Calculated properties

SrCa<sub>2</sub>CrO<sub>5</sub> (I4/mcm) by GGA-PBE => ΔH<sub>f</sub> -2.6 eV atom⁻¹
MnRh<sub>2</sub>Se<sub>4</sub> (C2/m) by r²SCAN+rVV10 => ΔH<sub>f</sub> -0.6 eV atom⁻¹
Ca8GeC (Fm-3m) by GGA-PBE => ΔH<sub>f</sub> 0.0 eV atom⁻¹
RbAg3Se2 (P-3m1) by HSEsol => ΔH<sub>f</sub> -0.5 eV atom⁻¹
Rb<sub>3</sub>NiO<sub>3</sub> (Amm2) by r²SCAN => ΔH<sub>f</sub> -1.2 eV atom⁻¹
NaCrF<sub>3</sub> perovskite (P-1) by r²SCAN => ΔH<sub>f</sub> -2.8 eV atom⁻¹
CsLi2P (R-3m) by r²SCAN => ΔH<sub>f</sub> -0.7 eV atom⁻¹
RbScI3 (P63/mmc) by r²SCAN+rVV10 => ΔH<sub>f</sub> -1.5 eV atom⁻¹
ScB3C3 (R3c), no spin by GGA-PBE => ΔH<sub>f</sub> 0.0 eV atom⁻¹
SrNi<sub>2</sub>AsP (P4/nmm) by r²SCAN => ΔH<sub>f</sub> -0.8 eV atom⁻¹
Bi4Te3Se3 (R3m) by r²SCAN+D4 => ΔH<sub>f</sub> -0.4 eV atom⁻¹
Rb6AuBiTe (Imm2) by r²SCAN+rVV10 => ΔH<sub>f</sub> -0.6 eV atom⁻¹
Sc<sub>2</sub>CF<sub>2</sub> (R-3m) by r²SCAN+rVV10 => ΔH<sub>f</sub> -2.7 eV atom⁻¹
Nd<sub>2</sub>RuAl<sub>3</sub> (R-3m) by GGA-PBE => ΔH<sub>f</sub> -0.5 eV atom⁻¹
BaCrF<sub>5</sub> (C2/c) by r²SCAN+rVV10 => ΔH<sub>f</sub> -3.6 eV atom⁻¹
rubidium tribromide (I4/mcm) by r²SCAN+rVV10 => ΔH<sub>f</sub> -1.0 eV atom⁻¹ [expt.: RbBr3 (Pnma): formation enthalpy -100 kcal/mol (298 K)]
EuPt<sub>4</sub>B (P6/mmm) by GGA-PBE => ΔH<sub>f</sub> -0.7 eV atom⁻¹
LiAgB<sub>2</sub>S<sub>5</sub> (C222<sub>1</sub>) by r²SCAN => ΔH<sub>f</sub> -0.6 eV atom⁻¹
Cs3Zn4Sb5O18 (P321) by r²SCAN+rVV10 => ΔH<sub>f</sub> -1.7 eV atom⁻¹
KCd<sub>2</sub>InSn (P4/nmm) by r²SCAN => ΔH<sub>f</sub> -0.2 eV atom⁻¹
Rb<sub>2</sub>Pb<sub>2</sub>O<sub>3</sub> (I2<sub>1</sub>3) by r²SCAN+rVV10 => ΔH<sub>f</sub> -1.4 eV atom⁻¹
MgV<sub>4</sub>O<sub>5</sub> (I4/m) by r²SCAN => ΔH<sub>f</sub> -2.4 eV atom⁻¹
LiBe(SO<sub>4</sub>)F (P-1) by HSE06 => ΔH<sub>f</sub> -2.2 eV atom⁻¹
TaSbIF<sub>7</sub> (P-1), ISPIN = 1 by r²SCAN+rVV10 => ΔH<sub>f</sub> -2.8 eV atom⁻¹
lithium manganese(III) oxide (C2/c) by r²SCAN+U => ΔH<sub>f</sub> -2.1 eV atom⁻¹ [expt.: LiMnO2 (Pmmn): formation enthalpy -839.4 kJ/mol (powder, 300 K)]
AlMo<sub>4</sub>S<sub>8</sub> (F-43m) by GGA-PBE => ΔH<sub>f</sub> -0.9 eV atom⁻¹
NbReSi (P-62m) by r²SCAN => ΔH<sub>f</sub> -0.6 eV atom⁻¹
LuCu<sub>5</sub>S<sub>4</sub> (P2/c) by r²SCAN => ΔH<sub>f</sub> -0.7 eV atom⁻¹
Li<sub>2</sub>Mn<sub>3</sub>Cl<sub>2</sub>F<sub>8</sub> (Cm) by r²SCAN => ΔH<sub>f</sub> -2.6 eV atom⁻¹
yttrium nickelate (R-3) by r²SCAN+U+rVV10 => ΔH<sub>f</sub> -2.5 eV atom⁻¹
K2Tl2Al3F13 (P2/m) by r²SCAN+rVV10 => ΔH<sub>f</sub> -3.4 eV atom⁻¹
LuIrSe3 (Pnma) by r²SCAN => ΔH<sub>f</sub> -1.1 eV atom⁻¹